DFT results

## NaAuSi (P-6m2, no. 187)
DFT-r2SCAN results
magnetization M: 0.00 Bohr magnetons per atom

## La3AlO (Pm-3m, no. 221)
isotropic Eliashberg theory in PBEsol results
isotropic Eliashberg T_c: 0.0 K

## LuNbN2 (P6_3/mmc, no. 194)
DFT-r2SCAN results
static dielectric constant κ: 27.8

## caesium silver antimony chloride double perovskite
DFT-r2SCAN results
volume: 30.7 A^3/atom
experiment: volume = 30.32 Å³/atom (213 K, diffraction)

## SnAsBr (P3m1, no. 156)
r2SCAN+rVV10 with independent particles and r2SCAN+rVV10's gap, where absorption reaches 1 per μm results
optical absorption edge taken at α = 1 μm⁻¹: 1.53 eV

## Ca2Rh3Bi (R-3m, no. 166)
DFT-r2SCAN results
volume: 19.8 A^3/atom

## RbKGe2I6 (R3, no. 146)
at 0 K, r2SCAN results
largest linear electro-optic coefficient at constant strain: 41.04 pm/V
maximum clamped electro-optic figure of merit n³r: 424.5 pm/V
maximum clamped electro-optic figure of merit n³r/ε (ε along the field): 42.60 pm/V

## LiIrZn2 (Fm-3m)
DFT-r2SCAN results
current spin polarisation (positive for majority spin): 0.0 %
ħω_p (minimum over directions): 7.05 eV
maximum plasma frequency over all directions: 7.05 eV
product of bulk resistivity and electron mean free path: 10.0 10⁻¹⁶ Ω m²
product of bulk resistivity and mean free path along the most favourable axis: 10.0 10⁻¹⁶ Ω m²
resistivity × electron MFP, worst axis: 10.0 10⁻¹⁶ Ω m²

## Hf3ZrCN3 (Pm-3m, no. 221)
DFT-r2SCAN results
magnetization M: 0.00 Bohr magnetons per atom

## Na2MgSnTe4 (I-42m)
r2SCAN+rVV10 results
volume: 30.6 A^3/atom

## AuAlS2 (R-3m)
G0W0 with spin-orbit coupling results
calculated VBM–CBM gap: 2.73 eV

## PbHfS3 (R3c, no. 161)
r2SCAN+rVV10 results
magnetization M: 0.00 Bohr magnetons per atom